First-principles data

Task: estimate the r2SCAN+rVV10 result for AgBiOS (P4/nmm, tetragonal).
Answer: G-modulus 38 GPa and Young's modulus E 101 GPa

Q: What does r2SCAN+rVV10 give for wurtzite aluminium antimonide (P6$_{3}$mc, hexagonal)?
A: The G-modulus is 31 GPa and the Young's modulus E is 80 GPa.
Experiment gives AlSb (F-43m) a shear modulus of 31.9 GPa and a Young's modulus of 83 GPa (polycrystal, 298 K).

Q: What does r²SCAN give for TiNb3Al20 (P312)?
A: The G-modulus is 59 GPa and the Young's modulus E is 151 GPa.

Task: estimate the r2SCAN+rVV10 result for K$_{2}$Cd$_{6}$Te$_{7}$ (P4$_{2}$nm, tetragonal).
Answer: G-modulus 6 GPa and Young's modulus E 18 GPa

Task: estimate the DFT-LDA result for Ir3Ge2Te (P21/c).
Answer: G-modulus 67 GPa and Young's modulus E 180 GPa

Task: estimate the GGA-PBEsol result for Zr$_{2}$Zn (I4/mmm, tetragonal).
Answer: G-modulus 34 GPa and Young's modulus E 93 GPa

Q: What does r²SCAN give for VCr$_{2}$MnAl (R3m, rhombohedral)?
A: The G-modulus is 118 GPa and the Young's modulus E is 259 GPa.

Task: estimate the r²SCAN result for lanthanum dioxide carbonate (La$_{2}$O$_{2}$(CO$_{3}$)) (Cmcm, orthorhombic).
Answer: G-modulus 45 GPa and Young's modulus E 118 GPa

Task: estimate the r²SCAN result for inverse perovskite Lu$_{3}$InN.
Answer: G-modulus 80 GPa and Young's modulus E 190 GPa

Q: What does GGA-PBEsol give for TiNiGe half-Heusler?
A: The G-modulus is 91 GPa and the Young's modulus E is 230 GPa.

Q: What does r²SCAN give for Tb$_{4}$Ga$_{2}$O$_{9}$ (P2$_{1}$/c, monoclinic)?
A: The G-modulus is 65 GPa and the Young's modulus E is 167 GPa.

Task: estimate the r²SCAN result for Mg7Ti9N16 (R-3m).
Answer: G-modulus 179 GPa and Young's modulus E 426 GPa

Q: What does r²SCAN give for Sc$_{4}$CN$_{3}$ (Pm-3m, cubic)?
A: The G-modulus is 140 GPa and the Young's modulus E is 341 GPa.

Q: What does r2SCAN+U give for Ni$_{4}$Nb$_{2}$O$_{9}$ (P-3c1, trigonal)?
A: The G-modulus is 71 GPa and the Young's modulus E is 188 GPa.

Task: estimate the r²SCAN result for Ti$_{3}$Mn$_{3}$GaGe$_{2}$ (P-62m, hexagonal).
Answer: G-modulus 72 GPa and Young's modulus E 179 GPa

Q: What does r2SCAN+rVV10 give for Mg$_{4}$InGa$_{3}$Sb$_{4}$Se$_{4}$ (P3m1, trigonal)?
A: The G-modulus is 23 GPa and the Young's modulus E is 60 GPa.

Q: What does r²SCAN give for TaWC$_{2}$ (P-6m2, hexagonal)?
A: The G-modulus is 220 GPa and the Young's modulus E is 544 GPa.

Q: What does r²SCAN give for ThNiPb (P6$_{3}$mc, hexagonal)?
A: The G-modulus is 49 GPa and the Young's modulus E is 126 GPa.

Task: estimate the r2SCAN+rVV10 result for CsLaS$_{2}$ (R-3m, rhombohedral).
Answer: G-modulus 23 GPa and Young's modulus E 58 GPa

Task: estimate the r2SCAN+U result for SrSeF (C2/m).
Answer: G-modulus 23 GPa and Young's modulus E 58 GPa

Q: What does r²SCAN give for LiSr6Ga6TaO18 (R-3)?
A: The G-modulus is 28 GPa and the Young's modulus E is 70 GPa.

Q: What does r²SCAN give for Bi$_{4}$MoTeO$_{12}$ (P2$_{1}$, monoclinic)?
A: The G-modulus is 55 GPa and the Young's modulus E is 129 GPa.

Q: What does r2SCAN+rVV10 give for LiVCl$_{6}$ (R-3, rhombohedral)?
A: The G-modulus is 16 GPa and the Young's modulus E is 39 GPa.

Q: What does r2SCAN+rVV10 give for Ga4SnSb2Te (I-42m)?
A: The G-modulus is 30 GPa and the Young's modulus E is 76 GPa.

Q: What does r2SCAN+U give for KFePtO$_{4}$ (Pmmn, orthorhombic)?
A: The G-modulus is 34 GPa and the Young's modulus E is 90 GPa.

Task: estimate the r²SCAN result for Re$_{2}$Al$_{3}$Si (P4mm, tetragonal).
Answer: G-modulus 111 GPa and Young's modulus E 283 GPa

Task: estimate the r2SCAN+rVV10 result for Cu$_{2}$HgGeTe$_{3}$S (Cm, monoclinic).
Answer: G-modulus 23 GPa and Young's modulus E 61 GPa

Q: What does r²SCAN give for Lu$_{2}$MoO$_{6}$ (P2/c, monoclinic)?
A: The G-modulus is 80 GPa and the Young's modulus E is 207 GPa.

Q: What does r2SCAN+rVV10 give for LaInBiSb (C2/m, monoclinic)?
A: The G-modulus is 32 GPa and the Young's modulus E is 81 GPa.

Task: estimate the r²SCAN result for SrRh$_{2}$Si$_{2}$ (I4/mmm, tetragonal).
Answer: G-modulus 71 GPa and Young's modulus E 170 GPa

Q: What does r²SCAN give for LiPd$_{2}$Ag$_{2}$ (P6$_{3}$/mmc, hexagonal)?
A: The G-modulus is 39 GPa and the Young's modulus E is 104 GPa.

Task: estimate the r²SCAN result for Zr$_{5}$N$_{4}$ (I4/m, tetragonal).
Answer: G-modulus 114 GPa and Young's modulus E 291 GPa